Simulation summary

CoFeB (Ima2), -1.6% biaxial strain in the (001) plane by DFT-PBEsol (remark: doubtful) → E_strained − E_unstrained 6.527 meV atom⁻¹
SiGe₂N₄ (P2₁/m), +4.5% shear strain between [001] and [010] by DFT-PBEsol → electron effective mass m* 0.32 m₀
cinnabar-type mercury selenide, +1.5% biaxial strain in the (10-10) plane by DFT-PBEsol (remark: without LO-TO splitting) → maximum zone-center phonon frequency (no LO-TO splitting) 210 cm-1 [experimental value: unstrained HgSe (F-43m): highest zone-centre phonon 132 cm⁻¹ (far-infrared reflectivity)]
HfGeSi₂O₈ (C2) by DFT-PBE → electron effective mass m* 0.63 m₀
WC-type chromium monocarbide by DFT-PBEsol → Debye temperature from elastic constants 1039 K
Pt2GaSb (Pmn21) by SevenNet-0 (machine-learned potential) → heat of formation -0.55 eV per atom
Mo₄S₆TeSe, freestanding sheet, +1.5% biaxial strain in its plane by GFN1-xTB (tight binding) → E_strained − E_unstrained 4.132 meV atom⁻¹, avg. in-plane σ2D (tension > 0) 1.372 N/m
Ce₃Ga (Pm-3m) by DFT-PBEsol → average electron speed at the Fermi level 1.325 10⁵ m/s, DOS spin polarization near EF 15.31 %
HfTi₃Si₂Ge₂ (Pm), +2% uniaxial strain along [100] by DFT-PBEsol → DOS within ~0.2 eV of EF 0.291 states/eV per atom, E_strained − E_unstrained 4.351 meV atom⁻¹, stress along the uniaxial loading direction (positive for tension) 4.790 GPa
ordered WS₀.₅Se₁.₅, freestanding sheet, +1.6% uniaxial strain in its plane, at right angles to a shortest lattice vector, other dimensions held by GLLB-SC → calculated direct gap Eg,dir 1.998 eV
Pb2AsTaO6 (Amm2) by GLLB-SC → calculated energy band gap 1.98 eV
Ca3CSe (Pm-3m), on the lattice of Ca3CTe by DFT-PBEsol (remark: without LO-TO splitting) → maximum zone-center phonon frequency (no LO-TO splitting) 362 cm-1